First-principles data

| Crystal | Symmetry | Case | Theory | Remark | Result | experiment |
|---|---|---|---|---|---|---|
| A-La2O3 | - | +1.5% [1-100] uniaxial strain, lateral dimensions fixed | DFT (LDA) | - | theoretical energy band gap 3.65 eV | unstrained La2O3 (P-3m1): band gap = 6.0 eV (indirect, approximate) |
| Al2BaTe4 | #97 | - | revPBE | - | volume per atom 38.0 A^3/atom | Al2BaTe4 (P4/nbm): volume = 34.77 Å³/atom (diffraction) |
| Li2GeMoSe6 | #148 | - | DFT (LDA) | doubtful: it includes the strain energy of another functional's geometry | formation energy from the elements -0.39 eV/atom | - |
| FeMg2ClBr5 | #156 | - | rVV10 | - | formation energy from the elements -1.46 eV/atom | - |
| Cu3Al5 | Pm | -2.4% biaxial strain in the (001) plane | DFT-PBE | - | volume per atom 14.2 A^3/atom | - |
| AlGaPSb | #25 | - | PET-OMat-S (machine-learned potential) | - | volume per atom 25.2 A^3/atom | - |
| Ga2In2SSe3 | #156 | - | PET-MAD-S 1.6+D3(BJ) (machine-learned potential) | without LO-TO splitting | top zone-centre optical mode 303 cm^-1 | - |
| AlInO3 | #221 | at the lattice parameters of YAlO3 | DFT-PBE | - | bulk modulus B_0 180 GPa | - |
| W2Ta3C5 | #71 | +1% biaxial strain parallel to (001) | PW91 | - | electronic DOS in a window of about ±0.2 eV centered on the Fermi energy 0.415 states/eV per atom | - |
| ordered Hf0.25Ti0.75O2 | #8 | shear strain of +2.4% between the [001] and [010] directions | DFT-PBEsol | - | theoretical E_g (direct) 3.018 eV | - |
| Nb2ZrHfO8 | #115 | -3% biaxial strain parallel to (001) | DFT-PBEsol | doubtful | electronic DOS in a window of about ±0.4 eV centered on the Fermi energy 0.544 states/eV per atom | - |
| ordered Si0.5Ge0.5 | #51 | - | GW (G0W0@LDA) | - | theoretical E_g (direct) 1.037 eV | - |
| Al8CuRh2Ta | #65 | - | DFT (LDA) | - | electronic DOS in a window of about ±0.4 eV centered on the Fermi energy 0.408 states/eV per atom | - |
| Ti2Cl3Br3 | - | sheet | DFT-PBE | doubtful | ionization energy 5.21 eV | - |
| MgHgTe10 | C2/m | - | r²SCAN+D3(BJ) | doubtful: it includes the strain energy of another functional's geometry | formation energy from the elements -0.05 eV/atom | - |
| Ag2I3 | #167 | under 3 GPa | DFT (r2SCAN) | - | volume change -7.425 % | - |
| cubic spinel In2ZnO4 | - | - | DFT (r2SCAN) | - | G_H 64.35 GPa; Young's modulus E in the Hill approximation 169.8 GPa; C11 224.1 GPa; C12 123.5 GPa; C44 75.89 GPa | - |
| ordered Ga0.5Al0.5P | #115 | - | SevenNet-l3i5 (machine-learned potential) | - | volume per atom 20.8 A^3/atom | - |
| Al3GaIn2P6 | #8 | - | DFT-PBE | - | volume per atom 22.6 A^3/atom | - |
| K2TaNbS6 | P4/mmm | - | DFT-PBE | doubtful: it includes the strain energy of another functional's geometry | formation energy from the elements -0.97 eV/atom | - |
| Be2EuSm4Zn3 | P4/mmm | - | PBE+U | - | volume per atom 23.6 A^3/atom | - |
| rock-salt YSe | Fm-3m | -3% biaxial strain in the (001) plane, other dimensions held | r²SCAN+rVV10 | - | electronic DOS in a window of about ±0.2 eV centered on the Fermi energy 0.444 states/eV per atom; mean Fermi speed 9.090 10⁵ m/s; strain energy per atom 35.10 meV per atom; average in-plane stress (tensile positive) -8.665 GPa | - |
| CdGeH3F3 | #47 | - | DFT-PBEsol | - | formation energy from the elements -0.93 eV/atom | - |
| NbWTe4 | - | sheet, +0.75% uniaxial strain in its plane, at right angles to a shortest lattice vector | DFT-PBEsol | - | resulting in-plane strain in the transverse direction -0.214 % | - |
| Ga2InScO6 | #146 | -2.4% uniaxial deformation along [1-100] | DFT-PBE | - | m_e* 0.31 mₑ | - |
| Ga6In2Se5S3 | #156 | - | r²SCAN+D3(BJ) | - | volume per atom 24.5 A^3/atom | - |
| Pt8CoFe2Mn | #25 | - | MACE-MPA-0 (machine-learned potential) | - | bulk modulus B_0 236 GPa | - |
| InGaAl2P4 | Cm | - | PET-OMat-S (machine-learned potential) | - | volume per atom 22.2 A^3/atom | - |
| TaAs | #187 | -1.5% biaxial strain parallel to (0001) | DFT-PBE | without LO-TO splitting | top zone-centre optical mode 241 cm^-1 | unstrained TaAs (non-centrosymmetric body-centred tetragonal, I41md): highest zone-centre phonon = 260.9 cm⁻¹ (single crystal, 300 K, polarized Raman scattering) |
| Al2GaSc3N6 | #38 | - | DFT (LDA) | - | theoretical energy band gap 1.47 eV | - |
| Ga2InSc2N5 | #71 | - | DFT (r2SCAN) | - | volume per atom 11.0 A^3/atom | - |
| V2S2SeTe | #156 | - | DFT-PBE | - | electronic DOS in a window of about ±0.2 eV centered on the Fermi energy 0.562 states/eV per atom; electron spin polarization in an energy window around E_F -57.74 %; max. atomic spin moment m_s 1.248 μB | - |